First-principles data

Crystal & Symmetry & System & Method & Result & experiment \\
\hline
NbN & P$\bar{6}$2m & - & PBEsol & ΔE$_{f}$ -1.32 eV per atom & NbN (phase not stated): formation enthalpy -236.4 kJ/mol (298.15 K) \\
Ga3Si2HSe3 & P-3m1 & - & r2SCAN+D4 & density 4.16 g/cc & - \\
La$_{3}$PdAl$_{3}$Ge$_{2}$ & P$\bar{6}$2m & - & PBEsol & resistivity ρ at 300 K 82.7 μΩ cm & - \\
Sr2VN3 & C2/c & - & r2SCAN & effective hole mass m$_{h}$* along the direction of largest mass 4.29 m₀; vertical energy spacing from the valence band edge to the next band below 0.08 eV; minimum interband spacing to the next-higher band over near-edge electron states 0.06 eV; closest approach in energy of the top valence band to the next lower band around the VBM 0.00 eV; splitting between the spin-up and spin-down conduction band minima 0.00 eV; splitting between the spin-up and spin-down valence band maxima 0.00 eV & - \\
SrMg$_{2}$Sb$_{2}$ & P$\bar{3}$m1 & - & r2SCAN+rVV10 & ε$_{s}$ 13.6 & - \\
Cd(SCN)$_{2}$ & P2$_{1}$/c & - & r2SCAN & volume 18.6 A^3/atom & - \\
AuPH$_{2}$ & P4$_{2}$22 & - & an optimally tuned hybrid (PBE-based, with a spin-orbit correction) & computed direct–fundamental bandgap difference (optimally tuned hybrid functional) 0.00 eV & - \\
Be(NH$_{2}$)$_{2}$ & Ibam & - & the Bethe-Salpeter equation (on r2SCAN's bands) & BSE binding energy of the lowest singlet exciton 0.792 eV; energy of the first bright exciton relative to the lowest singlet exciton 0.000 meV; energy of the first non-dark singlet exciton relative to the lowest singlet 0.000 meV; total oscillator strength f$_{tot}$ of the first bright exciton 1.31 per nm³; polarization-maximized oscillator strength of the lowest bright excitonic transition 3.9 per nm³; exciton singlet–triplet splitting 128.5 meV & - \\
TlFeS$_{2}$ & P4$_{2}$/mmc & - & r2SCAN+rVV10 & density 6.08 g/cc; energy above the convex hull of competing phases 38 meV/atom; cohesive energy per atom 3.88 eV per atom & TlFeS2 (raguinite): density 6.29 g/cm³ (calculated from measured cell) \\
BaTlInGa2 & I-4m2 & - & PBEsol & magnetic moment per atom 0.00 μ_B/atom & - \\
PdTe & R$\bar{3}$m & - & PBEsol & resistivity ρ at 300 K 19.3 μΩ cm & PdTe (NiAs-type hexagonal, P63/mmc): resistivity 61.7 μΩ cm (single crystal, 300 K, four-probe resistivity) \\
Rb$_{2}$MgCdSb$_{2}$ & P$\bar{6}$m2 & - & r2SCAN+rVV10 with independent particles and HSE06's gap, where absorption reaches 1 per μm & optical absorption edge taken at α = 1 μm⁻¹ 0.91 eV & - \\
LiAuZn$_{2}$ & Fm$\bar{3}$m & - & r2SCAN, for the best-conducting or the mean polarisation & energy of the first plasmon for the polarisation of highest conductivity or averaged over polarisations 8.52 eV & - \\
Ag$_{2}$MgGeTe$_{4}$ & I$\bar{4}$ & - & r2SCAN+rVV10 & conduction-band effective mass 0.30 m₀ & - \\
LiCdGaF$_{6}$ & P$\bar{3}$1c & - & PBE & ΔE$_{f}$ -2.57 eV per atom & - \\
Li2AgSb & Fm-3m & - & HSE06 & ΔE$_{f}$ -0.47 eV per atom & - \\
Li$_{4}$Br$_{3}$Cl & R$\bar{3}$m & - & HSE06 & computed bandgap 6.35 eV & - \\
KAuTe$_{2}$ & P4/mbm & - & r2SCAN+rVV10, averaged at 300 K & mean hole effective mass m$_{h}$* 1.10 m₀ & - \\
Pb(HCO$_{2}$)$_{2}$ & Imm2 & - & r2SCAN, of the electrons alone, at long wavelengths & real part of the refractive index 1.798; optical birefringence 0.323 & - \\
Fe$_{2}$O$_{3}$ & P2$_{1}$/c & - & r2SCAN+U & volume 10.3 A^3/atom & Fe2O3 (R-3c): volume 10.06 Å³/atom (diffraction) \\
D022 TiAl3 & I4/mmm & - & PBEsol, fully quasi-harmonic & average linear CTE at 300 K from full quasi-harmonic PBEsol calculations 11.5 ppm/K & linear thermal expansion coefficient 10.65 10⁻⁶/K (293 to 1143 K) \\
BaBiO$_{2}$Cl & Cmcm & - & HSE06 with spin-orbit coupling & computed bandgap 4.08 eV & band gap 3.71 eV (powder, UV-vis diffuse reflectance) \\
Ac2AsTe & P63/mmc & - & PBEsol & volume 34.4 A^3/atom & - \\
LiMoZn$_{6}$ & Fm$\bar{3}$m & - & r2SCAN & computed bandgap 0.00 eV & - \\
Ba$_{3}$Bi$_{2}$ThO$_{9}$ & Cc & no spin & r2SCAN & volume 17.2 A^3/atom & - \\
CaAuZn & Pnma & - & r2SCAN, from the optical spectrum & free-carrier plasma energy 5.00 eV & - \\
PbHfBr6 & R-3 & - & r2SCAN+rVV10 & magnetic moment per atom 0.00 μ_B/atom & - \\
Ca2Pd2Al & C2/c & - & r2SCAN & photon-energy span of the hyperbolic band 0.00 eV; chroma C* 10; lightness index L* 85; CIELAB a* -3; b* value 10; lowest principal plasma energy 2.25 eV & - \\
K4TeO5 & I4 & - & r2SCAN & volume 17.9 A^3/atom & - \\
NbSb & P$\bar{6}$m2 & - & r2SCAN+rVV10 & magnetic moment per atom 0.00 μ_B/atom & - \\
vacancy-ordered double perovskite Rb2TiCl6 & Fm-3m & - & r2SCAN+rVV10 & density 3.00 g/cc; energy above the convex hull of competing phases -130 meV/atom; cohesive energy per atom 3.80 eV per atom & density 2.92 g/cm³ (298 K) \\
CrB-type CaSi & Cmcm & - & r2SCAN & r2SCAN square-wire resistivity ρ (w = 8 nm, T = 300 K) 42.2 μΩ cm; phonon-limited resistivity–density product at 300 K 88.0 μΩ cm g/cm³ & - \\